Computed values

At the RPBE level, hcp Co (P63/mmc) shows a longitudinal speed of sound of 6.07 km/s, a transverse speed of sound of 3.30 km/s and a Debye temperature of 489 K. Measurements on it find a longitudinal speed of sound of 5.73 km/s (polycrystal), a transverse speed of sound of 3000 m/s, or 3 km/s and a Debye temperature of 401 K.

At the vdW-DF-cx level, hcp Dy (P63/mmc) shows a longitudinal speed of sound of 2.94 km/s, a transverse speed of sound of 1.70 km/s and a Debye temperature of 181 K. When it is measured, the longitudinal speed of sound is 3000 m/s (hcp), the transverse speed of sound is 1720 m/s and the Debye temperature is 183 K (compiled low-temperature limit).

According to r2SCAN+D4, fct FePt has a longitudinal speed of sound of 4.79 km/s, a transverse speed of sound of 2.47 km/s and a Debye temperature of 339 K. When FePt (L1_0, P4/mmm) is measured, the Debye temperature is 340 K (correlated Debye model).

At the revPBE+D3 level, Eu (Im-3m) shows a longitudinal speed of sound of 2.03 km/s, a transverse speed of sound of 1.17 km/s and a Debye temperature of 104 K. When Eu (phase not stated) is measured, the Debye temperature is 118 K (from elastic constants, at 0 K).

According to optB88-vdW, antifluorite Mg2Si has a longitudinal speed of sound of 7.62 km/s, a transverse speed of sound of 4.81 km/s and a Debye temperature of 568 K. Measurements on it find a Debye temperature of 450 K (300 K).

According to rVV10, face-centered cubic Sr has a longitudinal speed of sound of 2.86 km/s, a transverse speed of sound of 1.61 km/s and a Debye temperature of 132 K. In experiments on Sr (Fm-3m), the longitudinal speed of sound is 2780 m/s (293 K), the transverse speed of sound is 1.45 km/s and the Debye temperature is 147 K (fcc).

At the SCAN level, haydeeite (Cu3Mg(OH)6Cl2) shows a longitudinal speed of sound of 5.08 km/s, a transverse speed of sound of 2.92 km/s and a Debye temperature of 431 K.

At the BEEF-vdW level, pyrochlore Cd2Re2O7 shows a longitudinal speed of sound of 5.54 km/s, a transverse speed of sound of 3.00 km/s and a Debye temperature of 427 K. In the lab, it shows a Debye temperature of 458 K.

At the vdW-DF2 level, NaAlGe (P4/nmm, tetragonal) shows a longitudinal speed of sound of 4.17 km/s, a transverse speed of sound of 2.29 km/s and a Debye temperature of 265 K.

According to vdW-DF-cx, A15 Ti3Ir (Pm-3n) has a longitudinal speed of sound of 4.61 km/s, a transverse speed of sound of 1.13 km/s and a Debye temperature of 153 K. As measured, it has a Debye temperature of 239 K (polycrystal, calorimetric, T³ term of the low-temperature heat capacity).

According to r²SCAN, MnGa4 (Im-3m, cubic) has a longitudinal speed of sound of 5.27 km/s, a transverse speed of sound of 3.23 km/s and a Debye temperature of 410 K. As measured, MnGa4 (Im-3m) has a Debye temperature of 389 K (cubic PtHg4 type, calorimetric, relaxation calorimetry).

According to optB88-vdW, rhombohedral B4C (R-3m) has a longitudinal speed of sound of 13.7 km/s, a transverse speed of sound of 8.51 km/s and a Debye temperature of 1427 K. As measured, B4C (R-3m) has a longitudinal speed of sound of 14040 m/s, or 14.04 km/s (ceramic, ultrasonic), a transverse speed of sound of 8.87 km/s (ceramic, ultrasonic) and a Debye temperature of 1480 K (polycrystal, from elastic constants, ultrasonic pulse-echo overlap).

At the RPBE level, SrAuSi3 (I4mm, tetragonal) shows a longitudinal speed of sound of 4.56 km/s, a transverse speed of sound of 2.50 km/s and a Debye temperature of 303 K. In experiments on it, the Debye temperature is 410 K (BaNiSn3 type, polycrystal, calorimetric, specific heat).

According to vdW-DF2, chalcopyrite CuGaSe2 has a longitudinal speed of sound of 4.00 km/s, a transverse speed of sound of 2.19 km/s and a Debye temperature of 246 K. As measured, it has a Debye temperature of 262 K (extrapolated to 0 K).

At the AM05 level, B1 NaI shows a longitudinal speed of sound of 2.62 km/s, a transverse speed of sound of 1.50 km/s and a Debye temperature of 151 K. When it is measured, the longitudinal speed of sound is 2.72 km/s (298 K), the transverse speed of sound is 1.518 km/s (NaCl structure, polycrystal, derived from elastic constants and density, VRH average) and the Debye temperature is 164 K (cubic, single crystal).

According to optB88-vdW, 3C-SiC (F-43m) has a longitudinal speed of sound of 12.1 km/s, a transverse speed of sound of 7.74 km/s and a Debye temperature of 1146 K. When SiC (F-43m) is measured, the longitudinal speed of sound is 11.2 km/s (cubic) and the Debye temperature is 1200 K (3C). When SiC (phase not stated) is measured, the transverse speed of sound is 7220 m/s (ceramic, sintered, high density plate, ultrasound).

At the r2SCAN+rVV10 level, LuNiSi3 (Cmmm) shows a longitudinal speed of sound of 6.21 km/s, a transverse speed of sound of 3.73 km/s and a Debye temperature of 491 K.

At the PBE+D3 level, alpha-BeO shows a longitudinal speed of sound of 11.9 km/s, a transverse speed of sound of 7.23 km/s and a Debye temperature of 1250 K. As measured, BeO (P63mc) has a longitudinal speed of sound of 12.16 km/s (298 K), a transverse speed of sound of 7.279 km/s (wurtzite, 298 K, Hill average of single-crystal elastic constants, ultrasonic pulse) and a Debye temperature of 1173 K (approximate).

At the BLYP level, L12 TiRh3 shows a longitudinal speed of sound of 5.92 km/s, a transverse speed of sound of 3.32 km/s and a Debye temperature of 444 K. When it is measured, the Debye temperature is 526 K (calorimetric).

At the GGA-PBEsol level, La3Se4 (I-43d, cubic) shows a longitudinal speed of sound of 4.17 km/s, a transverse speed of sound of 2.20 km/s and a Debye temperature of 248 K. Measurements on La3Se4 (I-43d) find a Debye temperature of 201 K (calorimetric, low-temperature heat capacity).

At the r2SCAN+D4 level, GdAgGe (P-62m, hexagonal) shows a longitudinal speed of sound of 4.27 km/s, a transverse speed of sound of 2.46 km/s and a Debye temperature of 295 K.

At the MS2 level, Co2Al5 (P63/mmc) shows a longitudinal speed of sound of 7.56 km/s, a transverse speed of sound of 4.46 km/s and a Debye temperature of 617 K. As measured, it has a Debye temperature of 601 K (single crystal, calorimetric, relaxation calorimetry).

At the optB88-vdW level, cubic Mg2Ge shows a longitudinal speed of sound of 5.98 km/s, a transverse speed of sound of 3.79 km/s and a Debye temperature of 445 K. In experiments on it, the Debye temperature is 492 K (from elastic constants measured by sound velocities at 80-300 K).

According to vdW-DF-cx, A15 V3Ir has a longitudinal speed of sound of 6.31 km/s, a transverse speed of sound of 3.46 km/s and a Debye temperature of 483 K. In the lab, it shows a Debye temperature of 460 K (calorimetric, specific heat).

According to BLYP, marcasite-type FeSe2 has a longitudinal speed of sound of 5.51 km/s, a transverse speed of sound of 3.44 km/s and a Debye temperature of 430 K. As measured, it has a Debye temperature of 366 K (calorimetric).

At the GGA-PBE level, Laves phase RbBi2 shows a longitudinal speed of sound of 2.35 km/s, a transverse speed of sound of 1.12 km/s and a Debye temperature of 111 K. When RbBi2 (Fd-3m) is measured, the Debye temperature is 127 K (single crystal, calorimetric, low-temperature specific heat).

At the rev-vdW-DF2 level, La3Te4 (I-43d, cubic) shows a longitudinal speed of sound of 3.63 km/s, a transverse speed of sound of 1.96 km/s and a Debye temperature of 205 K. In the lab, La3Te4 (I-43d) shows a Debye temperature of 205 K (calorimetric, low-temperature heat capacity).

According to r²SCAN, BaSn5 (P6/mmm, hexagonal) has a longitudinal speed of sound of 2.95 km/s, a transverse speed of sound of 1.46 km/s and a Debye temperature of 151 K. In the lab, BaSn5 (P6/mmm) shows a Debye temperature of 182.5 K (hexagonal, AlB2-derived variant, single crystal, calorimetric, relaxation heat capacity).

According to optB86b-vdW, fcc Ir has a longitudinal speed of sound of 5.49 km/s, a transverse speed of sound of 3.20 km/s and a Debye temperature of 434 K. In the lab, Ir (Fm-3m) shows a longitudinal speed of sound of 5.38 km/s (298 K), a transverse speed of sound of 3.14 km/s (cubic, 0 K) and a Debye temperature of 420 K (calorimetric, limit T to 0 K).

At the BLYP level, Ni2NbSn (Fm-3m) shows a longitudinal speed of sound of 4.55 km/s, a transverse speed of sound of 1.67 km/s and a Debye temperature of 212 K. When it is measured, the Debye temperature is 206 K (calorimetric, low-temperature specific heat).

According to optB88-vdW, rock-salt LiCl (Fm-3m) has a longitudinal speed of sound of 5.61 km/s, a transverse speed of sound of 3.34 km/s and a Debye temperature of 431 K. Experiment gives it a longitudinal speed of sound of 5.256 km/s (rock salt, 295 K, Hill average of single-crystal constants, ultrasonic pulse), a transverse speed of sound of 3.108 km/s (rock salt, 300 K, Hill average of measured single-crystal constants, ultrasonic pulse) and a Debye temperature of 422 K (calorimetric, limit T to 0 K).

According to r²SCAN, zinc-blende AlAs (F-43m, cubic) has a longitudinal speed of sound of 6.07 km/s, a transverse speed of sound of 3.50 km/s and a Debye temperature of 404 K. In experiments on it, the longitudinal speed of sound is 5.7 km/s (approximate, derived from GaAs/AlAs superlattice line frequencies with elastic model, along growth axis, Raman folded acoustic phonons) and the Debye temperature is 417 K (sphalerite).